Simulation summary

crystal  symmetry  case  method  remark  result  observed
tetragonal K2TaSbO6  P4/mmm  -  HSE06@PBE  -  theoretical minimum direct energy gap 2.608 eV  -
hexagonal MnGa2SiO6  P-6m2  -  DFT-PBEsol  -  electronic density of states near the Fermi level (within about 0.2 eV) 0.150 states/eV per atom  -
monoclinic Ge2Si3  C2/m  -1% biaxial strain in the (001) plane  DFT-r2SCAN  -  theoretical band gap Eg 0.59 eV  -
orthorhombic SrCrNiO4  Pmmn  -  PBE+U  -  maximum local spin moment 2.260 Bohr magnetons  -
RbAu  Pm-3m  -  PBE0  -  theoretical minimum direct energy gap 2.410 eV  -
Si4GeSn3  P2  -  PET-OMat-S (machine-learned potential)  -  average volume per atom 26.2 Å^3/atom  -
NaCl-type NaBr  -  +4.5% biaxial strain in the (001) plane  PW91  -  minimum optical phonon frequency ω_min at the Γ point (imaginary modes negative) 77.47 cm^-1  -
Fe5B2Si  I4/mcm  +0.75% uniaxial strain along [001]  DFT-PBE  -  electronic density of states near the Fermi level (within about 0.4 eV) 0.832 states/eV per atom; spin polarization around the Fermi energy -39.94 %; maximum local spin moment 2.134 Bohr magnetons; strain energy Es 0.310 meV per atom; uniaxial normal stress (compression negative) 1.558 GPa  -
petedunnite (CaZnSi2O6)  C2/c  -  DFT-r2SCAN  -  minimum first-shell distance around O 1.591 Å; maximum first-shell bond length around oxygen 1.687 Å  -
GeBi2Te4  -  sheet  DFT-PBE  -  hole effective mass mh* harmonically averaged over directions 0.509 m_e  -
tetragonal KBiNb2O6  P4/mmm  -  SCAN  -  electronic density of states near the Fermi level (within about 0.2 eV) 0.430 states/eV per atom  -
Ga4SbAs2P  P-42m  +3% biaxial strain in the (001) plane  DFT-PBEsol  -  average volume per atom 24.4 Å^3/atom  -
trigonal Sr2CaO3  P-3m1  -1.2% biaxial strain in the (0001) plane  SevenNet-0 (machine-learned potential)  -  strain energy Es 2.629 meV per atom; average in-plane stress (tensile positive) -2.155 GPa  -
TiMoGe2  P-6m2  -  PBEsol+SOC  -  theoretical band gap Eg 0.00 eV  -
RbAuTe2  P63/mmc  on the lattice of RbYTe2  DFT-PBEsol  without LO-TO splitting  highest phonon wavenumber at q = 0 (without LO–TO splitting) 111 cm^-1  -
6H-SiC  P63mc  -1% biaxial strain in the (10-10) plane  HSE06@PBE  -  theoretical band gap Eg 2.86 eV  unstrained SiC (6H, P63mc): band gap 3.0 eV (300 K, indirect)
Fe2Co3Pt  Cmmm  +1.6% biaxial strain in the (100) plane, other dimensions held  DFT-PBEsol  -  net spin moment 1.83 μB per atom  -
rhombohedral Sr2BiTaO6  R-3  +3% biaxial strain in the (0001) plane  DFT (LDA)  -  theoretical band gap Eg 2.11 eV  -
monoclinic InAlGaP3  Cm  -  PET-MAD-S 1.6 (machine-learned potential)  without LO-TO splitting  highest phonon wavenumber at q = 0 (without LO–TO splitting) 434 cm^-1  -
W3SnS8  P-6m2  -  PBE+D3(BJ)  -  electronic density of states near the Fermi level (within about 0.4 eV) 0.079 states/eV per atom  -
trigonal VTiN2  P-3m1  -  DFT-r2SCAN  -  net spin moment 0.38 μB per atom  -
hexagonal CsLi2CuS2  P-6m2  -  DFT-PBEsol  -  average volume per atom 22.0 Å^3/atom  -
orthorhombic In6PAs3Sb2  Pmm2  -  PBEsol+D3  -  average volume per atom 29.6 Å^3/atom  -
zinc-blende CdS  -  -1% biaxial strain in the (001) plane  DFT-PBE  -  strain energy Es 0.917 meV per atom; average in-plane stress (tensile positive) -0.483 GPa  -
AuCuO4Br2  -  2D sheet  DFT-PBEsol  -  theoretical band gap Eg 0.83 eV  -
PdPt3SiGe3  Pm  -  DFT-PBEsol  -  electronic density of states near the Fermi level (within about 0.2 eV) 0.245 states/eV per atom  -
half-Heusler ErNiSb  -  -  MACE-MPA-0 (machine-learned potential)  -  average volume per atom 21.1 Å^3/atom  volume 20.55 Å³/atom (diffraction)
cubic Fe2GeN4  Fd-3m  -  DFT-PBEsol  -  formation enthalpy -0.07 eV per atom  -
trigonal Cu2ScGaO4  P-3m1  -  DFT-r2SCAN  -  minimum optical phonon frequency ω_min at the Γ point (imaginary modes negative) 52.60 cm^-1  -
beta-cristobalite SiO2  Fd-3m  -1.2% uniaxial strain along [111]  HSE06@PBE  -  theoretical band gap Eg 7.17 eV  unstrained SiO2 (quartz, P3121): band gap 9.0 eV (approximate)
cubic PbMgFeH6  F-43m  at 16 GPa  MACE-MPA-0 (machine-learned potential)  -  average volume per atom 7.6 Å^3/atom  -
B1 GaN  -  at 10 GPa  PET-OMat-S (machine-learned potential)  -  average volume per atom 9.4 Å^3/atom  GaN (P63mc) at ambient pressure: volume 11.52 Å³/atom (diffraction)